First-principles data

chalcostibite CuSbS2 (Pnma); PBE0; atomic volume: 21 Å³/atom [experimental value: volume 20.69 Å³/atom (diffraction)]
cubic Rb2TeI6; vdW-DF3-opt2; E_form: -0.8 eV/atom
rocksalt InTe; r2SCAN+rVV10, corrected for spin-orbit coupling; E_form: -0.4 eV/atom [experimental value: InTe (I4/mcm): formation enthalpy -71.2 kJ/mol, or -0.369 eV/atom (298.15 K, direct synthesis in a calorimetric bomb)]
BaZnF4 (Cmc21); PBE0; εs: 13